Computed values

crystal  space group  system  theory  remark  result  lab value
ZrSn2S6  -  antimony substitutional on tin (SbSn) in a sheet, 1-in-6 replacement  DFT-PBE  -  calculated widest gap near the Fermi level 0.471 eV; calculated gap between filled and empty levels 0.000 eV  -
Cd4Te3Se  P-43m  Cl substituting for Te, 1 in 12  DFT (LDA)  -  calculated widest gap near the Fermi level 0.226 eV; calculated gap between filled and empty levels 0.000 eV  -
epsilon-gallium(II) selenide  -  neutral hydrogen interstitial (H_i), 32-atom supercell  PBE+D3  doubtful: the moment doesn't fit the electron count, so bands are partly filled on this k-mesh  calculated widest gap near the Fermi level 0.642 eV; calculated gap between filled and empty levels 0.000 eV  GaSe (ε, P-6m2): band gap 1.97 eV (single crystal, 300 K, indirect, extrapolated to zero pressure from high-pressure data, optical absorption)
Bi3SbSe3Te3  -  iodine substitutional on selenium (ISe) (next to 3 Bi) in a sheet, 1-in-6 replacement  DFT-HSE06  -  calculated widest gap near the Fermi level 1.004 eV; calculated gap between filled and empty levels 0.000 eV  -
orthorhombic boron thiophosphate (BPS4)  I222, no. 23  germanium substitutional on phosphorus (GeP), biaxial ε∥ = +2.4% on (001), 16.7% Ge  HSEsol  -  calculated widest gap near the Fermi level 2.707 eV; calculated gap between filled and empty levels 0.000 eV  undoped BPS4 (alloy, Ibam): band gap 3.3 eV (UV-vis-NIR spectroscopy)
tetragonal Ag2ReTcO8  I-4, no. 82  -  DFT-HSE06  -  calculated widest gap near the Fermi level 3.054 eV; calculated gap between filled and empty levels 3.054 eV  -
scheelite strontium tungstate  -  -  DFT-PBEsol  doubtful: it relaxed to a cell whose proportions differ from the given one's by over 8%  calculated widest gap near the Fermi level 4.382 eV; calculated gap between filled and empty levels 4.382 eV  -
Hf3SSe5  P3m1  neutral S-on-Se antisite (site 3 of 5), 36-atom cell  DFT-HSE06  -  calculated widest gap near the Fermi level 1.147 eV; calculated gap between filled and empty levels 1.147 eV  -
monoclinic Nb2CO2Se  P21, no. 4  neutral niobium vacancy (VNb) (next to 2 C and 2 O), 24-atom supercell  r²SCAN+rVV10  -  calculated widest gap near the Fermi level 0.545 eV; calculated gap between filled and empty levels 0.000 eV  -
trigonal ordered Mg0.5Zn0.5O  P3m1, no. 156  -  DFT-PBEsol  -  calculated widest gap near the Fermi level 1.500 eV; calculated gap between filled and empty levels 1.500 eV  Mg0.5Zn0.5O (alloy): band gap 4.5 eV (film, metastable solid solution)
trigonal ordered SnS1.75Se0.25  P3m1, no. 156  phosphorus substitutional on sulfur (PS) (site 3 of 7), 1-in-21 replacement  r²SCAN+D3(BJ)  -  calculated widest gap near the Fermi level 0.609 eV; calculated gap between filled and empty levels 0.609 eV  -
trigonal InAl5P6  P3m1, no. 156  -  PBE+D3(BJ)  -  calculated widest gap near the Fermi level 1.384 eV; calculated gap between filled and empty levels 1.384 eV  -
orthorhombic ordered Si0.5Ge0.5  Pmma, no. 51  -  DFT-HSE06  -  calculated widest gap near the Fermi level 0.914 eV; calculated gap between filled and empty levels 0.914 eV  Si0.5Ge0.5 (alloy, amorphous): optical gap 1.43 eV (film, hydrogenated a-Si,Ge:H, about 50 at.% Ge, magnetron sputtered, Tauc plot)
rhombohedral InVC2  R3m, no. 160  phosphorus substitutional on carbon (P_C) (next to 1 In and 3 V), doped with 7.14% phosphorus  DFT-PBEsol  -  calculated widest gap near the Fermi level 0.604 eV; calculated gap between filled and empty levels 0.000 eV  -
wurtzite magnesia  P63mc, no. 186  -  DFT-PBEsol  -  calculated widest gap near the Fermi level 3.368 eV; calculated gap between filled and empty levels 3.368 eV  MgO (rock-salt, Fm-3m): band gap 7.8 eV (approximate)
Sn2SiGeO8  Immm  F substituting for O (next to 1 Ge, 1 Si and 1 Sn), 1 in 16  DFT-PBEsol  -  calculated widest gap near the Fermi level 0.917 eV; calculated gap between filled and empty levels 0.000 eV  -
rhombohedral GaAl4As4Sb  R3m, no. 160  neutral antisite gallium on the aluminum sublattice (GaAl) (site 3 of 4), 40-atom supercell  r²SCAN+D3(BJ)  -  calculated widest gap near the Fermi level 0.743 eV; calculated gap between filled and empty levels 0.743 eV  -
rhombohedral ordered Ge0.2Si0.8  R3m, no. 160  -  DFT-PBE  -  calculated widest gap near the Fermi level 0.528 eV; calculated gap between filled and empty levels 0.528 eV  Ge0.2Si0.8 (alloy, amorphous): optical gap 1.62 eV (film, hydrogenated (a-Si1-xGex:H), glow discharge)
trigonal BaSr2MgGe2O8  P-3m1, no. 164  fluorine substitutional on oxygen (FO) (2-fold site), 1-in-16 replacement  DFT-PBE  doubtful  calculated widest gap near the Fermi level 2.080 eV; calculated gap between filled and empty levels 0.000 eV  -
Mo4S2Se5Te  P3m1  Cl substituting for S (site 1 of 2), 1 in 6  PBE+D3(BJ)  doubtful  calculated widest gap near the Fermi level 0.398 eV  -
trigonal ordered Sn0.2Si0.8C  P3m1, no. 156  -  HSE03  -  calculated widest gap near the Fermi level 1.317 eV; calculated gap between filled and empty levels 1.317 eV  -
CrAlO2Cl2  Pmm2  -  r²SCAN+rVV10  -  calculated widest gap near the Fermi level 1.916 eV; calculated gap between filled and empty levels 1.916 eV  -
rhombohedral aluminum nitride (AlN)  R-3m, no. 166  biaxially strained by +0.8% in the (111) plane  DFT-HSE06  -  calculated widest gap near the Fermi level 5.823 eV; calculated gap between filled and empty levels 5.823 eV  unstrained AlN (hexagonal, P63mc): band gap 6.0 eV
t-zirconium dioxide  -  neutral oxygen vacancy (VO), 48-atom supercell  DFT-PBE  -  calculated widest gap near the Fermi level 2.651 eV; calculated gap between filled and empty levels 1.162 eV  undoped ZrO2 (tetragonal, P42/nmc): band gap 5.8 eV